Q: What does HSE06@PBE give for LiAg3Cl4 (C2/m) (+3% biaxial strain in the (001) plane, other dimensions held)?
A: The calculated lowest direct band-gap energy E_dir is 2.885 eV.

Task: estimate the LDA result for cubic lanthanum aluminate (Pm-3m).
Answer: V/N 10.5 A^3/atom
Measurements on it find a volume of 11.08 Å³/atom (diffraction).

Q: What does PET-OMat-S (machine-learned potential) give for monoclinic Mn2SiTeO7 (Cm) (-1.6% (001) biaxial strain)?
A: The V/N is 12.4 A^3/atom.

Task: estimate the LDA result for tetragonal PbTiO2S (P4/mmm) (remark: without LO-TO splitting).
Answer: highest optical phonon frequency at Γ 397 cm^-1

Task: estimate the GFN1-xTB (tight binding) result for Si3C2 (R3m) (-3% biaxial strain in the (0001) plane).
Answer: DOS within ~0.2 eV of EF 0.171 states/eV per atom

Task: estimate the revPBE result for GeSi3 (P3m1) (at 0.5 GPa).
Answer: orientationally averaged effective hole mass (harmonic average) 0.194 mₑ

Q: What does PBE give for MnTi2SnO6 (R3)?
A: The orientationally averaged effective hole mass (harmonic average) is 1.686 mₑ and the largest local magnetic moment (spin contribution) is 4.384 μ_B.

Task: estimate the PBEsol result for hexagonal La2O3 (P-3m1) (+3% biaxial strain in the (0001) plane, other dimensions held).
Answer: static relative permittivity 39.8
Experimentally, unstrained La2O3 (P-3m1) has a static permittivity of 30 (approximate value).

Q: What does PBEsol give for trigonal TiSi3O8 (P3) (P = 1.5 GPa)?
A: The V/N is 16.6 A^3/atom.

Task: estimate the PET-MAD-S 1.6 (machine-learned potential) result for ZrTa4W3C8 (R3m) (-2.4% biaxial strain in the (0001) plane).
Answer: V/N 10.8 A^3/atom

Task: estimate the PBE result for Sr2CrReO6 (Fm-3m) (+1.5% biaxial strain in the (111) plane) (remark: doubtful).
Answer: V/N 12.4 A^3/atom

Task: estimate the PBE result for rhombohedral IrCo (R-3m) (under biaxial strain of -2.25% in the (0001) plane, other dimensions fixed) (remark: not the ground state).
Answer: mean NN distance 2.585 angstrom, distance from cobalt to the closest atom in its first coordination shell 2.585 angstrom and longest Co–neighbour distance in the first coordination sphere 2.604 angstrom

Task: estimate the HSE06 result for CdZnSeTe (R3m).
Answer: calculated energy gap 1.68 eV

Task: estimate the PBEsol result for tetragonal CdHgSe2 (P-4m2) (+0.5% (001) biaxial strain).
Answer: minimum optical phonon frequency ω_min at the Γ point (imaginary modes negative) 26.43 cm^-1

Q: What does r2SCAN give for monoclinic AuInSn3 (Cc) (-1.5% [001] uniaxial strain, lateral dimensions fixed)?
A: The DOS within ~0.2 eV of EF is 0.370 states/eV per atom, the elastic strain energy is 1.632 meV atom⁻¹ and the uniaxial tensile stress (negative in compression) is -1.358 GPa.

Task: estimate the r2SCAN result for tetragonal CdAl2Te4 (I-4) (P = 4 GPa).
Answer: orientationally averaged effective hole mass (harmonic average) 0.283 mₑ

Task: estimate the PBE+D3(BJ) result for trigonal TiHfS4 (P3m1).
Answer: ΔHf -1.52 eV per atom

Task: estimate the MACE-MPA-0 (machine-learned potential) result for Hf2TaTiO8 (P-4m2).
Answer: V/N 10.9 A^3/atom

Q: What does r2SCAN give for orthorhombic VSeO5 (Pnma)?
A: The total magnetic moment per atom is 0.14 μB/atom.

Task: estimate the MACE-MPA-0 (machine-learned potential) result for MnGeSeTe (R3m) (remark: not the ground state; without LO-TO splitting).
Answer: highest optical phonon frequency at Γ 163 cm^-1

Task: estimate the r2SCAN result for rutile-type calcium bromide (P42/mnm) (P = 2 GPa).
Answer: orientationally averaged effective hole mass (harmonic average) 1.546 mₑ

Task: estimate the r2SCAN+D3(BJ) result for rhombohedral rhodium(III) oxide (Rh2O3) (R-3c) (+3% (0001) biaxial strain).
Answer: minimum optical phonon frequency ω_min at the Γ point (imaginary modes negative) 199.9 cm^-1

Task: estimate the PBE+U result for trigonal La3Mn5ZrO14 (P321).
Answer: unit-cell parameter a 8.336 angstrom and lattice parameter c 5.414 angstrom

Task: estimate the SevenNet-l3i5 (machine-learned potential) result for monoclinic Zn2GaAl3O8 (Cm) (-3% uniaxial deformation along [001]).
Answer: elastic strain energy 4.454 meV atom⁻¹ and uniaxial tensile stress (negative in compression) -4.636 GPa

Q: What does PBEsol give for Pb2Rh (I4/mcm)?
A: The DOS within ~0.2 eV of EF is 0.521 states/eV per atom.

Q: What does r2SCAN give for BaPbTi2O6 (R3m)?
A: The ΔHf is -2.97 eV per atom.

Q: What does PBE give for tetragonal cupric oxide (CuO) (P42/mmc) (-1.5% (001) biaxial strain) (remark: doubtful)?
A: The mean in-plane stress σ∥ (positive = tensile) is -3.242 GPa.

Task: estimate the PET-OMat-S (machine-learned potential) result for monoclinic GeSi2P4 (P21/m) (under biaxial strain of +2.4% in the (100) plane, other dimensions fixed).
Answer: elastic strain energy 11.06 meV atom⁻¹ and mean in-plane stress σ∥ (positive = tensile) 3.152 GPa

Task: estimate the PBEsol result for cubic double perovskite strontium gallium tantalate (+1% (110) biaxial strain) (remark: without LO-TO splitting).
Answer: highest optical phonon frequency at Γ 844 cm^-1

Q: What does PET-OMat-S (machine-learned potential) give for monoclinic Ir4GeSi3 (Pm)?
A: The ΔHf is -0.59 eV per atom.

Task: estimate the PBE result for monoclinic Pt2Pd2GeSi3 (Pm) (-1% (001) biaxial strain).
Answer: DOS within ~0.2 eV of EF 0.259 states/eV per atom, elastic strain energy 2.204 meV atom⁻¹ and mean in-plane stress σ∥ (positive = tensile) -2.247 GPa

Task: estimate the B3PW91 result for trigonal Ge3Si (P3m1) (-2.25% (0001) biaxial strain).
Answer: calculated lowest direct band-gap energy E_dir 1.383 eV